First-principles data

Task: estimate the r²SCAN+D3(BJ)-ATM result for La2HfZrO7 [Cm] (under an applied pressure of 5 GPa).
Answer: calculated band gap 3.42 eV

Task: estimate the MGGAC result for Cd5ZnSSe5 [R3] (+1% (0001) biaxial strain).
Answer: calculated band gap 2.00 eV

Task: estimate the evGW@r²SCAN result for BP [Fmm2].
Answer: calculated band gap 0.74 eV
Experiment gives BP (zinc blende, F-43m) a band gap of 2.0 eV.

Task: estimate the HSE06 result for Lu4Au3Li [P4/mmm].
Answer: calculated band gap 0.00 eV

Task: estimate the HSE06 result for Zn2GeSiN4 [I-4].
Answer: calculated band gap 4.01 eV

Q: What does PBEsol give for Sc2MgO4 [R3m]?
A: The calculated band gap is 2.93 eV.

Task: estimate the MGGAC result for AgGaS2 [P3m1].
Answer: calculated band gap 1.74 eV
In the lab, AgGaS2 (chalcopyrite, I-42d) shows a band gap of 2.75 eV.

Q: What does HSE06 give for CsRbZnS [F-43m]?
A: The calculated band gap is 2.47 eV.

Q: What does HSE03 give for In6GaAs3Sb4 [Cm]?
A: The calculated band gap is 0.00 eV.

Q: What does r²SCANh give for SnSi2 [I41/amd] (-0.75% biaxial strain in the (001) plane)?
A: The calculated band gap is 0.72 eV.

Q: What does WC give for MgCd5S2Te4 [P3m1] (at 6 GPa)?
A: The calculated band gap is 0.16 eV.

Task: estimate the HISS result for Sr2CoO2Cl2 [I4/mmm] (remark: doubtful).
Answer: calculated band gap 2.94 eV

Task: estimate the HSE06+D3(BJ) result for VNO2F6 [Cmmm] (under an applied pressure of 3 GPa).
Answer: calculated band gap 5.18 eV

Q: What does HSE06 give for ilmenite-type ZnTiO3 [R-3]?
A: The calculated band gap is 4.77 eV.
As measured, it has a band gap of 3.06 eV.

Task: estimate the PBEsol result for wurtzite InP [P63mc] (-0.8% biaxial strain in the (11-20) plane).
Answer: calculated band gap 0.66 eV
In experiments on InP (P63mc), the band gap is 1.42 eV (nanostructure, 300 K, photoluminescence).

Q: What does HSE06 give for Mg2BeSTe2 [Imm2]?
A: The calculated band gap is 2.50 eV.

Q: What does HSE06 give for α-quartz SiO2 [P3221] (under an applied pressure of 4 GPa)?
A: The calculated band gap is 8.11 eV.
In the lab, SiO2 (hexagonal, P3121) at ambient pressure shows a band gap of 8.9 eV (direct).

Q: What does mTASK give for Y2TaNbO8 [C2]?
A: The calculated band gap is 4.89 eV.

Task: estimate the r2SCAN result for Zr3TiN4O2 [Amm2].
Answer: calculated band gap 1.57 eV

Q: What does r2SCAN give for MgZn4Se3Te2 [R3m]?
A: The calculated band gap is 1.14 eV.

Task: estimate the HSEsol result for HfSnPtSe6 [R3] (+2.4% biaxial strain in the (0001) plane, other dimensions held).
Answer: calculated band gap 1.08 eV

Q: What does PBEsol give for CsKScBiTe4 [P2/m]?
A: The calculated band gap is 1.42 eV.

Task: estimate the PBEsol result for CoCuSn2 [P-3m1].
Answer: calculated band gap 0.00 eV

Task: estimate the rev-vdW-DF2 result for MoV4 [P-1].
Answer: calculated band gap 0.00 eV

Q: What does r²SCAN0 give for In6NP4As [R3] (+1% biaxial strain in the (0001) plane)?
A: The calculated band gap is 1.31 eV.

Task: estimate the HSE06+D3 result for PdSe2Br2Cl4 [P-1] (under an applied pressure of 4 GPa).
Answer: calculated band gap 2.29 eV

Task: estimate the HSE06 result for 15R-ZnS [R3m] (+0.8% (0001) biaxial strain).
Answer: calculated band gap 3.42 eV
Measurements on unstrained ZnS (zincblende, F-43m) find a band gap of 3.68 eV (300 K).

Task: estimate the r2SCAN result for Cd3Zn2SeS3Te [Cm].
Answer: calculated band gap 0.90 eV

Task: estimate the r2SCAN result for ordered Cs0.75Rb1.25Se [Pm] (fixed Cs3Rb5Te4 cell).
Answer: calculated band gap 1.87 eV

Task: estimate the BEEF-vdW result for Ta5Pd [P4/mmm].
Answer: calculated band gap 0.00 eV

Q: What does HSE06+D3(BJ) give for Sn2TeSe4S2 [C2]?
A: The calculated band gap is 0.63 eV.

Task: estimate the r²SCANh result for Ge2Si [P-3m1] (-1.5% biaxial strain in the (0001) plane).
Answer: calculated band gap 0.95 eV